Ni1 W4 (Fmmm) was studied in WC, where its calculated energy band gap equals 0.00 eV.
Ag1 Ga1 Mg2 Se4 (Pmn2₁) was studied in PBEsol, where its atomic volume equals 25.3 Å^3/atom.
Within MACE-MPA-0 (machine-learned potential), Pb1 Se2 Sn1 (P4/mmm) is found to have an ω_max(Γ) of the simulation cell of 90.70 cm-1.
Br1 Cs4 I3 (Pm3̄m) was studied in PBEsol, where its atomic volume equals 53.9 Å^3/atom.
The (11-20) surface of MgPbSSe (R3m) (4.0 Å film) was studied in PBE, where its VBM depth below vacuum equals 5.33 eV.
A neutral S vacancy in CsLiSO4 (P63) (28-atom cell) was studied in PBE0@PBE, where its calculated energy gap between occupied and unoccupied states equals 3.590 eV, its cell spin magnetic moment equals 6 μ_B and its maximum local spin moment equals 0.930 μ_B.
Within PET-OMat-S (machine-learned potential), Si_Hf in monoclinic hafnium(IV) oxide (1/8 substitution) is found to have a substitution energy of 4.31 eV.
Within r2SCAN, a neutral Sc vacancy in ScNi2 (Fd-3m) (24-atom cell, Ni-rich) is found to have a defect formation enthalpy ΔH_f of 0.36 eV.
Within PBE, Ni1 Pd1 (Pmmn) is found to have a compression modulus of 175 GPa.
A (110)-oriented slab of Ir1 Ru1 (parent-cubic {100} orientation, thickness of about 8 Å, with replacement of the outermost iridium by silver) was studied in LDA, where its D(E) averaged from about 0.2 eV below to about 0.2 eV above E_F equals 1.223 states/eV per atom.
C_B in B2 Co3 Gd1 (P6/mmm) (doped with 25% carbon) was studied in LDA (remark: doubtful), where its unit-cell parameter a equals 4.912 Å, its c-axis lattice parameter equals 2.917 Å, its ⟨d_NN⟩ (dopant site, 6-fold coordination) equals 1.985 Å and its change in cell volume per atom equals -1.319 %.
Within PBE+D2, Fᵢ⁰ in Mo2 Se3 Te1 (P3m1) (supercell size: 24 atoms, reference: pure elements) (remark: doubtful: it includes the strain energy of another functional's geometry) is found to have a defect formation enthalpy ΔH_f of -0.14 eV.
Br2 Cl1 Cs1 Sr1 (Pm) was studied in PBEsol, where its formation enthalpy equals -2.21 eV atom⁻¹.
The (110) surface of LiNi2Sn (Fm-3m) (4.2 Å film) was studied in PBE (remark: doubtful), where its D(E) averaged from about 0.2 eV below to about 0.2 eV above E_F equals 0.471 states/eV per atom.
Within PBEsol, a neutral K vacancy in K2NaAlF6 (Fm-3m) (40-atom cell) is found to have a calculated widest band gap in the vicinity of the Fermi level of 7.136 eV and a calculated energy gap between occupied and unoccupied states of 0.000 eV.
Within PBEsol, Al1 As3 B1 In1(100) surface (Imm2) (t_film = 7.6 Å) is found to have a vacuum work function of 4.57 eV.
Cd2 S3 Se2 Zn3 (Cm) was studied in PBE, where its formation enthalpy equals -0.71 eV atom⁻¹.
In the lab, SbNa3 (P63/mmc) shows an electron affinity of 2.1 eV. cubic SbNa₃(110) surface (Fm3̄m) (t_film = 10.7 Å) was studied in r2SCAN, where its EA equals 2.68 eV.
Al2 Ga2 Ge1 O8 (C2/m) was studied in SevenNet-l3i5 (machine-learned potential) (remark: without LO-TO splitting), where its highest optical phonon frequency at Γ equals 797 cm-1.
Within PBEsol, Ag1 Al1 Co1(112̄0) surface (P3m1) (t_film = 5.6 Å) is found to have a net spin moment of 0.46 Bohr magnetons per atom.
In experiments on As2 Co2 Sr1 (I4/mmm), a = 3.947, c = 11.773 Å (ThCr2Si2-type body-centred tetragonal, diffraction). Within PBEsol, As2 Co2 Sr1 (I4/mmm) is found to have a unit-cell parameter a of 3.911 Å, a c-axis lattice parameter of 11.47 Å, a calculated density of 6.723 g/cc, a mean distance to the closest neighbouring atom of 2.488 Å and a shortest interatomic distance d_min of 2.305 Å.
Al2 As4 Ga3 P1 (Cm) was studied in PET-OMAD-S (machine-learned potential), where its formation enthalpy equals -0.37 eV atom⁻¹.
N_Se (site 1 of 3) in Hf2 Se3 Te1 (P3̄m1) (doped with 5.56% nitrogen) was studied in PBE+D3(BJ), where its unit-cell parameter a equals 3.727 Å, its c-axis lattice parameter equals 24.66 Å, its ⟨d_NN⟩ (dopant site, 3-fold coordination) equals 2.046 Å and its change in cell volume per atom equals -2.057 %.
C3 Nb1 Ta2 (C2/m) was studied in rSCAN, where its D(E) averaged from about 0.4 eV below to about 0.4 eV above E_F equals 0.322 states/eV per atom.